## Ti4InPb [Amm2], 1 + 1 superlattice
HSE results
computed bandgap energy: 0.00 eV

## A15 V3Pd [Pm-3n]
HSE12 results
computed bandgap energy: 0.00 eV
measured: band gap = 0 eV (A15, a metal, no gap)

## titanium monosulfide [P-6m2, no. 187]
HSE12s results
computed bandgap energy: 0.00 eV

## FeGaIrTi [F-43m, no. 216]
r²SCAN results
computed bandgap energy: 0.23 eV

## LiCu2Pd2In [P-4m2], 2 + 2 superlattice
r²SCAN results
computed bandgap energy: 0.00 eV

## Pd2AlCu [Pmma], 4 + 4 superlattice
SG4 results
computed bandgap energy: 0.00 eV

## BCW [P2/c, no. 13], superlattice, 2/2 stacking
HSE results
computed bandgap energy: 0.00 eV

## NiTi3 [Pm-3n, no. 223]
GGA-PBEsol results
computed bandgap energy: 0.00 eV

## Al3Pt3Ti2 [R-3m, no. 166], superlattice, 1/1 stacking
HSE results
computed bandgap energy: 0.00 eV

## cadmium bromide, two-dimensional crystal, two monolayers in the same orientation, bromine above bromine
HSE06@PBE results
computed bandgap energy: 4.24 eV

## AlNbTaW [P4mm, no. 99], superlattice, 1/1 stacking
HSE results
computed bandgap energy: 0.00 eV

## Cu6InTi [Pmm2, no. 25], superlattice, 1/1 stacking
HISS results
computed bandgap energy: 0.00 eV

## GePSbZn [Cc, no. 9]
r²SCAN results
computed bandgap energy: 0.79 eV

## LuScMn2Ru2Ge4 [C222]
GGA-PBEsol results
computed bandgap energy: 0.00 eV

## zircon-type lanthanum vanadate
HSE results
computed bandgap energy: 4.55 eV
measured: LaVO4 (monoclinic monazite, P21/c): band gap = 3.4 eV (powder, 300 K, diffuse reflectance)

## delafossite silver indium oxide [R-3m, no. 166]
WC results
computed bandgap energy: 0.24 eV
measured: optical gap = 2.1 eV (from a Tauc plot, at an unstated temperature, by diffuse reflectance, on a powder)

## CrN2Zn [P63mc, no. 186]
r2SCAN+rVV10 results
remark: doubtful: the gap is so narrow that the bands may be crossed or inverted
computed bandgap energy: 0.07 eV

## FePd2Cu [P4/mmm]
GGA-PBEsol results
computed bandgap energy: 0.00 eV

## CsPdSe2Tl [Imm2, no. 44]
r2SCAN+rVV10 results
computed bandgap energy: 0.72 eV

## MgHf2In [P4/mmm]
HISS results
computed bandgap energy: 0.00 eV

## GeNi2SiZr [I4mm, no. 107], superlattice, 3/3 stacking
r2SCAN-L results
computed bandgap energy: 0.00 eV

## B2 ruthenium aluminide [Pm-3m, no. 221]
rSCAN results
computed bandgap energy: 0.00 eV
measured: band gap = 0 eV (metallic, no gap)

## ordered AlAs0.5P0.5 [P-6m2, no. 187], superlattice, 1/1 stacking
LAK results
computed bandgap energy: 0.00 eV

## ordered Ta0.5Nb1.5CoNi [I4mm, no. 107], superlattice, 1/1 stacking
HSE results
computed bandgap energy: 0.00 eV

## GaPtSi [P4/nmm, no. 129]
r2SCAN-L results
computed bandgap energy: 0.00 eV

## CaO4Sb2 [C2/m, no. 12]
revM06 results
computed bandgap energy: 4.69 eV

## AgCuS4Sc2 [I-4, no. 82], superlattice, 1/1 stacking
HSE results
computed bandgap energy: 2.51 eV

## Cr2C [I4/mcm]
DFT-LDA results
computed bandgap energy: 0.00 eV

## TaTi [P-3m1, no. 164], superlattice, 4/4 stacking
vdW-DF-C09 results
computed bandgap energy: 0.00 eV

## AuCsHgSeTe [Pmma, no. 51], superlattice, 2/2 stacking
HSE results
computed bandgap energy: 1.88 eV

## ordered In0.5Ga0.5P [Cmmm, no. 65], superlattice, 1/1 stacking
SCAN0 results
computed bandgap energy: 2.61 eV
measured: In0.5Ga0.5P (alloy, F-43m): band gap = 1.9 eV (295 K)

## scandium bismuthide [P63/mmc, no. 194]
vdW-DF-cx results
computed bandgap energy: 0.00 eV